Computed values

Calculations on ordered In₀.₅Ga₀.₂₅Al₀.₂₅As₀.₅P₀.₅ (Pmm2, orthorhombic) with PBE+D3 yield a volume of 24 Å³/atom.
Calculations on β-zirconium nitride chloride with PET-OMAD-S+D3(BJ) (machine-learned potential) yield a volume of 16 Å³/atom. When it is measured, the volume is 17.29 Å³/atom (diffraction).
With Stillinger-Weber (force field), we obtain for Cd₄Hg₂SeS₅ (P3m1, trigonal) a volume of 25 Å³/atom.
With PET-OMat-S (machine-learned potential), we obtain for In2GaAlSb2As2 (Pmm2) a volume of 30 Å³/atom.
With SevenNet-l3i5 (machine-learned potential), we obtain for K₂PbPBr (Cmmm, orthorhombic) (remark: doubtful: it relaxed to a cell whose proportions differ from the given one's by over 8%) a volume of 36 Å³/atom.
With PET-OMAD-S (machine-learned potential), we obtain for PdPtAs4 (P-1) a volume of 20 Å³/atom.
With Stillinger-Weber (force field), we obtain for ordered ZnTe₀.₅Se₀.₅ (Pmc2₁, orthorhombic) a volume of 26 Å³/atom.
With PET-OMat-S (machine-learned potential), we obtain for ordered CdS₀.₇₅Te₀.₂₅ (Pmm2, orthorhombic) a volume of 28 Å³/atom.
With DFT (LDA), we obtain for RhCuF₈ (Imm2, orthorhombic) a volume of 11 Å³/atom.
With RPBE, we obtain for theta-tantalum nitride a volume of 11 Å³/atom. When it is measured, the volume is 10.78 Å³/atom (diffraction).
Calculations on TiVO₄ (Cmmm, orthorhombic) with DFT (PBE) yield a volume of 10 Å³/atom.
Calculations on ordered BaZr₀.₅Ti₀.₅O₃ (P4/mmm, tetragonal) with DFT (PBE) yield a volume of 14 Å³/atom.